DFT results

PBE predicts that rock-salt ScN in Fm-3m, No. 225 (remark: without LO-TO splitting) has a highest zone-center phonon frequency of 282 cm⁻¹. As measured, ScN (Fm-3m) has a highest zone-centre phonon of 340.7 cm⁻¹ (film, spectroscopic ellipsometry). PBEsol gives Ti12In2SnSi in P-6m2 (remark: without LO-TO splitting) a highest zone-center phonon frequency of 281 cm⁻¹. rVV10 predicts that β-HgS (remark: without LO-TO splitting) has a highest zone-center phonon frequency of 156 cm⁻¹. Experimentally, HgS (F-43m) has a highest zone-centre phonon of 177 cm⁻¹ (film, optical spectra). CHGNet 0.3.0 (machine-learned potential) gives Pd₂BaP₂ in P4/mmm, No. 123 (external pressure of 2 GPa) (remark: without LO-TO splitting) a highest zone-center phonon frequency of 287 cm⁻¹. PET-OMat-S (machine-learned potential) gives GeSi₇ in Pm, No. 6 (under +4.5% shear between [010] and [100]) (remark: without LO-TO splitting) a highest zone-center phonon frequency of 495 cm⁻¹. MACE-MPA-0 (machine-learned potential) predicts that PbSi2CGe2 in Imm2 (remark: without LO-TO splitting) has a highest zone-center phonon frequency of 675 cm⁻¹. PBEsol gives alpha-GaLiO₂ (uniaxial [11-20] strain of +2.4%, laterally clamped) (remark: without LO-TO splitting) a highest zone-center phonon frequency of 552 cm⁻¹. PBEsol gives Cs3AgO in P63/mmc (-2% biaxial strain in the (10-10) plane) (remark: without LO-TO splitting) a highest zone-center phonon frequency of 325 cm⁻¹.